Calculated properties

When cubic Al₄W [#229] is calculated with r2SCAN, the volume is 20.5 A^3/atom.

We ran r2SCAN on rhombohedral Rh₃ScH₂ [#166] and found that its volume is 11.2 A^3/atom.

We ran r2SCAN+rVV10 on tetragonal BiCaI [#129] and found that its volume is 32.3 A^3/atom.

We ran r2SCAN on tetragonal BeCN₂ [#119] and found that its volume is 9.4 A^3/atom.

We ran r2SCAN on tetragonal IrMg₂H₅ [#107] and found that its volume is 9.1 A^3/atom.

We ran r2SCAN on Mg2Ru2Ge [P4/mbm] and found that its volume is 16.6 A^3/atom.

We ran HSE06 on HgCr2O4 [Fd-3m] and found that its volume is 11.6 A^3/atom. As measured, HgCr2O4 (Fd-3m) has a volume of 11.53 Å³/atom (293 K, diffraction).

We ran r2SCAN+rVV10 on monoclinic ZrO₅C₄ [#6] and found that its volume is 14.6 A^3/atom.

When rhombohedral ZnLi₄As₂ [#160] is calculated with r2SCAN+rVV10, the volume is 15.3 A^3/atom.

We ran r2SCAN on tetragonal Sn₃Sr [#99] and found that its volume is 30.0 A^3/atom.

We ran r2SCAN+rVV10 on monoclinic Ba₆Te₄O₁₂Br₄ [#12] and found that its volume is 21.9 A^3/atom.

We ran r2SCAN on monoclinic GaOs₂P [#4] (no spin) and found that its volume is 14.2 A^3/atom.

We ran r2SCAN on orthorhombic AlAuSr [#62] and found that its volume is 23.6 A^3/atom.

When LiMgPt2 [Fm-3m] is calculated with PBEsol, the volume is 13.9 A^3/atom.

When cubic ordered TlI₀.₅Cl₀.₅ [#225] is calculated with r2SCAN+rVV10, the volume is 32.2 A^3/atom.

We ran r2SCAN+rVV10 on tetragonal Be₃Pt₂ [#139] and found that its volume is 10.7 A^3/atom.

We ran HSE06+D3 on rhombohedral Al₂MgSe₄ [#166] and found that its volume is 22.9 A^3/atom.

We ran PBEsol on SrAu [Pm-3m] and found that its volume is 26.5 A^3/atom. Measurements on SrAu (P21/m) find a volume of 29.10 Å³/atom (diffraction).

When cubic AlZnNi₂ [#225] is calculated with r2SCAN, the volume is 11.7 A^3/atom.

We ran r2SCAN on orthorhombic Co₂TiThGe₄ [#71] and found that its volume is 16.4 A^3/atom.

When Li4Cd5V8O27 [P3] is calculated with r2SCAN, the volume is 10.9 A^3/atom.

We ran r2SCAN on CoFeO4 [Cmmm] and found that its volume is 8.7 A^3/atom.

We ran HSE06 on Mg7H12F2 [C2/m] and found that its volume is 10.5 A^3/atom.

We ran r2SCAN on monoclinic Tl₉Te₇ [#12] and found that its volume is 33.8 A^3/atom.